Calculated properties

| compound | space group | theory | ΔH<sub>f</sub> [eV per atom] | measured |
|---|---|---|---|---|
| SbSeI | Pnma | r2SCAN+rVV10 | -0.37 | formation enthalpy = -77.31 kJ/mol (powder, 298 K, electromotive force) |
| NaLi2P | Fm-3m | r2SCAN meta-GGA | -0.66 | - |
| InFeZn<sub>3</sub>O<sub>6</sub> | R3m | r2SCAN+U | -1.74 | - |
| AuTeI | P2<sub>1</sub>/c | r2SCAN+D4 | -0.14 | - |
| KClO<sub>4</sub> | P2<sub>1</sub>/m | GGA-PBE | -0.63 | KClO4 (Pnma): formation enthalpy = -103.8 kcal/mol (298 K) |
| Cs2Ac(N3)Te2 | P-3m1 | r2SCAN+rVV10 | -0.99 | - |
| Ba2CrO4 | Cmce | r2SCAN+U | -2.71 | - |
| Ba2IrVS6 | P-3m1 | r2SCAN+rVV10 | -1.45 | - |
| V<sub>4</sub>NbHf | R-3m | GGA-PBE | -0.01 | - |
| GaFeAg<sub>2</sub>S<sub>4</sub> | I-4 | r2SCAN+rVV10 | -0.49 | - |
| PbPd<sub>2</sub>La<sub>5</sub> | I4/mcm | r2SCAN meta-GGA | -0.66 | - |
| CuNbO3 | R3c | r2SCAN meta-GGA | -2.10 | - |